Calculated properties

tetragonal InGa2N3 (space group I-4m2, tetragonal), -1.5% uniaxial strain along [001]
functional: DFT-PBEsol
ΔE vs. the undeformed cell: 1.187 meV per atom
uniaxial stress σ (positive in tension): -1.917 GPa

orthorhombic CdB2O4 (space group Cccm, orthorhombic)
functional: DFT-PBEsol
static dielectric constant κ: 11.2

orthorhombic Zr2TiGeO8 (space group C222, orthorhombic)
functional: DFT-r2SCAN
lowest optical phonon frequency at Γ (imaginary shown as negative): 84.60 1/cm
isotropic average of the lattice thermal conductivity tensor at 300 K: 4.762 W/(m K)
average lattice thermal conductivity of the isotopically pure crystal at 300 K: 4.775 W/(m K)

orthorhombic BaPtH4 (space group Immm, orthorhombic)
functional: DD-PBE0
calculated min. direct gap: 3.597 eV

SrAcGaO4 (space group I4mm)
functional: DFT-r2SCAN
remark: without LO-TO splitting
ω_max(Γ): 616 1/cm

orthorhombic CuBiS2 (space group Pnma, orthorhombic)
functional: DFT-r2SCAN
volume: 22.0 Å3/atom
experimental value: volume 21.81 Å³/atom (diffraction)

monoclinic K2YBiSe4 (space group P2/m, monoclinic)
functional: DFT-PBEsol
Θ_D (elastic): 229.8 K

rhombohedral Pb2TeBr2 (space group R-3m, rhombohedral), on the lattice of Pb2TeI2
functional: DFT-HSE06
calculated band gap: 2.29 eV

hexagonal Ca3ZnAl3In2 (space group P-62m, hexagonal)
functional: DFT (LDA)
remark: doubtful: it includes the strain energy of another functional's geometry
ΔE_f: -0.36 eV per atom

monoclinic Sr2K3TlO4 (space group Cm, monoclinic)
functional: rVV10
density: 4.300 g/cm³
nearest-neighbor distance averaged over all atoms: 2.512 Å
unit-cell edge length a: 18.12 Å
unit-cell parameter b: 3.748 Å
cell parameter along the c axis: 6.424 Å
conventional unit-cell parameter β: 96.93 deg

hexagonal AuZn2Al6 (space group P-62m, hexagonal)
functional: MACE-MPA-0 (machine-learned potential)
compression modulus: 73 GPa

IrSi2 (space group Fm-3m)
functional: DFT-r2SCAN
density: 9.021 g/cm³
nearest-neighbor distance averaged over all atoms: 2.458 Å
unit-cell edge length a: 5.676 Å
average of the 8 shortest interatomic distances from the Ir site: 2.458 Å

ScPdAuSn (space group F-43m), on the lattice of ScPdCuSn
functional: DFT-HSE06
calculated band gap: 0.00 eV

rhombohedral Sb (space group R-3m, rhombohedral)
functional: PET-OMAD-S (machine-learned potential)
lowest optical phonon frequency at Γ (imaginary shown as negative): 90.57 1/cm

Ag2HgSiS2Se2 (space group Fmm2)
functional: DFT-HSE06
average electron effective mass: 0.16 mₑ

NbNi3 (space group Pmmn), -0.8% biaxial strain in the (010) plane
functional: DFT-r2SCAN
unit-cell edge length a: 4.181 Å
unit-cell parameter b: 5.098 Å
cell parameter along the c axis: 4.475 Å
density: 9.366 g/cm³
nearest-neighbor distance averaged over all atoms: 2.498 Å
minimum first-shell coordination distance d_min of Nb: 2.544 Å
experimental value: NbNi3 (Pmmn): a = 4.26, b = 5.116, c = 4.565 Å (diffraction, on the paper's own axes)